crystal  space group  method  remark  result  experimental value
orthorhombic diantimony triselenide  -  PBE0  -  lattice parameter a 12.574 Å; lattice constant b 3.971 Å; cell length c 11.827 Å  a = 11.77, b = 3.962, c = 11.62 Å (diffraction, on the paper's own axes)
wurtzstannite copper cadmium germanium sulfide  -  r2SCAN meta-GGA  -  lattice parameter a 7.698 Å; lattice constant b 6.536 Å; cell length c 6.293 Å  a = 7.702, b = 6.549, c = 6.293 Å (orthorhombic wurtzite-like, diffraction, on the paper's own axes)
Ag₂Nb(S₂)(P₂S₆)  Pnma  LAK  -  lattice parameter a 12.543 Å; lattice constant b 27.046 Å; cell length c 6.920 Å  a = 12.219, b = 26.372, c = 6.752 Å (diffraction, on the paper's own axes)
Cu₃CdTi₄O₁₂  Im3̄  r2SCAN+rVV10  -  lattice parameter a 7.367 Å  a = 7.384 Å (ceramic)
hexagonal indium mononitride  -  vdW-DF2  -  lattice parameter a 3.652 Å; cell length c 5.931 Å  a = 3.545, c = 5.703 Å (wurtzite, 298 K)
Y₂Mo₄O₁₅  P2₁/c  revPBE+D3  D3 may have made this false  lattice parameter a 6.864 Å; lattice constant b 9.615 Å; cell length c 10.510 Å; lattice angle β 105.52 °  a = 6.811, b = 9.583, c = 10.512 Å (monoclinic, single crystal, 293 K, single-crystal X-ray diffraction, on the paper's own axes)
bixbyite-type dithulium trisulfide  -  r2SCAN meta-GGA  -  lattice parameter a 12.487 Å  a = 12.449 Å (θ, Mn2O3 type)
Ba2GdInSe5  Cmc21  r2SCAN meta-GGA  -  lattice parameter a 4.308 Å; lattice constant b 19.059 Å; cell length c 13.442 Å  a = 4.269, b = 18.79, c = 13.269 Å (153 K, diffraction, on the paper's own axes)
wurtzite beryllium monoxide  P6₃mc  RPBE  -  lattice parameter a 2.734 Å; cell length c 4.439 Å  a = 2.69, c = 4.37 Å (hexagonal)
CsInTe₂  C2/c  PBE+D3  it relaxed far from the starting structure  lattice parameter a 12.386 Å; lattice constant b 12.385 Å; cell length c 17.905 Å; lattice angle β 96.98 °  -
chromous fluoride (CrF₂)  P2₁/c  optB86b-vdW  -  lattice parameter a 3.587 Å; lattice constant b 4.668 Å; cell length c 5.506 Å; lattice angle β 121.05 °  a = 3.513, b = 4.713, c = 5.565 Å (293 K, powder XRD, on the paper's own axes)
L12 LuPt₃  -  BEEF-vdW  -  lattice parameter a 4.112 Å  a = 4.027 Å (diffraction)